Calculated properties

According to PBEsol, tetragonal barium titanate (biaxially strained by +1% in the (001) plane, cell otherwise fixed) (remark: without LO-TO splitting) has a top zone-centre optical mode of 522 cm-1. Experiment gives unstrained BaTiO3 (P4mm) a highest zone-centre phonon of 519 cm⁻¹ (polycrystal, Raman).
At the MACE-MPA-0 (machine-learned potential) level, SiSe2 (space group P3221) shows an elastic constant C44 of 16.35 GPa, a Poisson's ratio (Hill) of 0.242, a longitudinal sound speed in the polycrystalline material of 3.372 km/s, a transverse acoustic velocity vT in polycrystalline form of 1.966 km/s and a ΘD (elastic) of 218.2 K.
According to LDA, InAlO3 (space group R3c) (-0.75% uniaxial strain along [1-100]) has a CBM effective mass of 0.30 m_0.
At the RPBE level, cubic Pt (platinum) (space group #225) shows a DOS within ~0.2 eV of EF of 1.762 states/eV per atom and an average vF of 4.360 10⁵ m/s.
At the LDA level, Na6CS (space group P-6m2) shows a DOS within ~0.2 eV of EF of 0.184 states/eV per atom.
According to optB88-vdW, TaAsCl (space group R3m) (at 1 GPa) has a cell volume per atom of 20 Å^3/atom.
At the PBE level, tetragonal Ba2 O6 Ti1 Zr1 (space group #123) (initial symmetry Pmm2) shows a heat of formation of -3.2 eV atom⁻¹.
At the r2SCAN level, monoclinic Al1 In1 N6 Sc4 (space group #12) (+2% strain applied along the [001] axis) (remark: without LO-TO splitting) shows a top zone-centre optical mode of 683 cm-1.